Crystal  Space group  System  observed  Method  Result
MnTe (manganese monotelluride)  #194  P = 0.5 GPa  MnTe (P63/mmc) at ambient pressure: volume 24.89 Å³/atom (diffraction)  DFT (PBEsol)  volume 21 A^3/atom
BeZn₂  #38  -  -  DFT-LDA  electronic density of states near the Fermi level (within about 0.2 eV) 0.120 states/eV per atom
PtFe  Pm-3m  on the lattice of MnFe  unstrained PtFe (P4/mmm): band gap 0 eV (metallic, no gap)  BLYP  theoretical bandgap energy 0.0 eV
Fe3Mn6GeSi2  P-3m1  -  -  MACE-MPA-0 (machine-learned potential)  E_form -0.2 eV atom⁻¹
cinnabar-type HgSe  P3221  -  HgSe (F-43m): Poisson's ratio 0.361 (isotropic average of measured elastic constants), Debye temperature 151 K (from elastic constants, 10 MHz pulse-echo elastic constants)  r2SCAN meta-GGA  c33 39.17 GPa; c44 15.31 GPa; Poisson's ratio (Voigt–Reuss–Hill average) 0.229; longitudinal acoustic velocity (polycrystalline average) 1.910 km s⁻¹; S-wave velocity of the polycrystalline material 1.132 km s⁻¹; θ_D from elastic constants 123.2 K
CsCl-type nickel monoaluminide  -  uniaxial [001] strain of +2.4%  -  EAM (force field)  strain-induced change in total energy 1.204 meV per atom; uniaxial normal stress (compression negative) 1.380 GPa
RbPbIClBr  #47  keeping the CsPbIClBr lattice  -  DFT (PBEsol)  average nearest-neighbor distance 3.157 Å; ⟨d⟩ from the Rb site to its 12 NNs 4.202 Å
Sb₂Se₃ (diantimony triselenide)  -  atomically thin sheet  -  DFT (PBEsol)  E_form -0.2 eV atom⁻¹